DFT results

According to LDA, 3R-MoSe2 (R3m) has a calculated min. direct gap of 1.544 eV. Measurements on MoSe2 (P63/mmc) find a smallest direct gap of 1.55 eV (single crystal, 300 K, A exciton transition energy, exciton binding not added, piezoreflectance). At the HSE06@PBE level, chalcopyrite In<sub>0.5</sub>Ga<sub>0.5</sub>P(110) (I-42d) (6.0 Å film) shows a calculated min. direct gap of 1.432 eV. In the lab, bulk In0.5Ga0.5P (alloy, F-43m) shows a band gap of 1.9 eV (298 K, direct, random alloy (disordered Ga/In)). According to LDA, the (10-10) surface of wurtzite InP (P63mc) (10.7 Å film) has a calculated min. direct gap of 0.988 eV. Experiment gives InP (P63mc) a band gap of 1.42 eV (nanostructure, 300 K, photoluminescence). At the LDA level, the (110) surface of chalcopyrite NaPN2 (I-42d) (8.8 Å film) shows a calculated min. direct gap of 2.887 eV. According to PBE+D3(BJ), a freestanding sheet of zinc chloride (R-3m) (2 layers) has a calculated min. direct gap of 4.398 eV. According to HSEsol, ordered Ga<sub>0.2</sub>Al<sub>0.8</sub>Sb(11-20) (R3m) (8.7 Å film) has a calculated min. direct gap of 1.751 eV. Measurements on Ga0.2Al0.8Sb (alloy, F-43m) find a band gap of 1.49 eV (300 K, cast ingot, p-type 8.6e17 to 2.8e18 cm-3, optical). At the PBE level, In<sub>3</sub>GaAlAs<sub>5</sub> (R3m) (remark: doubtful: the gap is so narrow that the bands may be crossed or inverted) shows a calculated min. direct gap of 0.071 eV. According to PBE0@PBE, InGaSSe (R3m) has a calculated min. direct gap of 1.641 eV. At the HSE06 level, the (010) surface of Na2S (Pnma) (6.5 Å film) shows a calculated min. direct gap of 2.681 eV. According to r2SCAN, a freestanding sheet of BiSbTe<sub>3</sub> (P2<sub>1</sub>/m) (1 layer) has a calculated min. direct gap of 1.215 eV. At the PBE+D3(BJ) level, Zr2Se3S (Cm) shows a calculated min. direct gap of 0.230 eV. According to HSE06, a freestanding sheet of ordered In<sub>0.5</sub>Ga<sub>0.5</sub>Se (P3m1) (1 layer) has a calculated min. direct gap of 2.572 eV. According to revTPSS, InAl<sub>2</sub>PAs<sub>2</sub>(100) (I-4m2) (10.1 Å film) has a calculated min. direct gap of 1.132 eV. At the GLLB-SC level, a freestanding sheet of gallium selenide (P-6m2) (1 layer) shows a calculated min. direct gap of 3.372 eV. In the lab, bulk GaSe (ε, P-6m2) shows a smallest direct gap of 2.03 eV (single crystal, 300 K, from excitonic lineshape fit to absorption edge, E perpendicular to c, optical absorption). At the PBE+D3(BJ) level, a freestanding sheet of ordered GaTe<sub>0.5</sub>Se<sub>0.5</sub> (R3m) (3 layers) shows a calculated min. direct gap of 0.645 eV. When GaTe0.5Se0.5 (alloy, monoclinic, C2/m) is measured, the band gap is 1.8 eV (nanostructure, photoluminescence). At the HSE06@PBE level, the (010) surface of TlBS3 (P21/c) (11.8 Å film) shows a calculated min. direct gap of 3.048 eV. According to rev-vdW-DF2, CsCNS(100) (Pnma) (7.9 Å film) has a calculated min. direct gap of 3.801 eV. According to r2SCAN, the (001) surface of Mg6SiGe2 (Immm) (13.5 Å film) has a calculated min. direct gap of 0.739 eV. At the HSE06@PBE level, a (11-20)-oriented film of gallium phosphide (about 8 Å thick) shows a calculated min. direct gap of 2.649 eV. At the HSE06@PBE level, ordered Mg<sub>0.25</sub>Zn<sub>0.75</sub>O(11-20) (P3m1) (6.4 Å film) shows a calculated min. direct gap of 3.630 eV. As measured, Mg0.25Zn0.75O (alloy, P63mc) has a band gap of 3.83 eV (film, optical absorption). At the r2SCAN level, WZ aluminum arsenide(10-10) (6.9 Å film) shows a calculated min. direct gap of 2.216 eV. Measurements on bulk AlAs (zinc blende, F-43m) find a smallest direct gap of 3.03 eV (300 K). At the HSE06@PBE level, carbon(001) (Ia-3) (4.5 Å film, hydrogen-capped) shows a calculated min. direct gap of 3.649 eV. Experimentally, bulk C (Fd-3m) has a smallest direct gap of 7.3 eV (ultraviolet reflectance with Kramers-Kronig analysis). According to PBE, Al<sub>5</sub>GaAs<sub>6</sub>(10-10) (P31m) (18.2 Å film) has a calculated min. direct gap of 1.572 eV. According to HSE06, the (100) surface of ZrO2 (P42/nmc) (9.1 Å film) has a calculated min. direct gap of 4.529 eV. Measurements on ZrO2 (tetragonal, P42/nmc) find a smallest direct gap of 5.87 eV (film, nanostructure, 5 nm layers in Al2O3 nanolaminate, Al2O3 absorption subtracted, optical transmission and reflection). At the vdW-DF-C09 level, HfSnSe<sub>4</sub> (C2/m) shows a calculated min. direct gap of 0.709 eV. According to HSE06@PBE, the (001) surface of thenardite (Na2SO4) (Fddd) (6.2 Å film) has a calculated min. direct gap of 6.358 eV. According to HSE06, a freestanding sheet of GST124 (R3m) (1 layer) has a calculated min. direct gap of 0.739 eV. At the HSE06@PBE level, a freestanding sheet of WMoS<sub>2</sub>Se<sub>2</sub> (Cm) (1 layer) shows a calculated min. direct gap of 2.052 eV. Experimentally, WMoS2Se2 (alloy, P63/mmc) has an optical gap of 1.74 eV (nanostructure, UV-Vis absorbance). According to PBE+D3(BJ), CdBeSeTe(11-20) (P3m1) (12.5 Å film) has a calculated min. direct gap of 1.724 eV. According to PBEsol, the (100) surface of Al5P4As (I-4) (4.4 Å film) has a calculated min. direct gap of 0.431 eV. At the PBE0@PBE level, hexagonal diamond silicon shows a calculated min. direct gap of 2.323 eV. When Si (diamond structure, Fd-3m) is measured, the smallest direct gap is 3.35 eV (at Gamma point). At the LDA level, a freestanding sheet of ordered SnS<sub>0.5</sub>Se<sub>1.5</sub> (Pm) (2 layers) shows a calculated min. direct gap of 0.748 eV.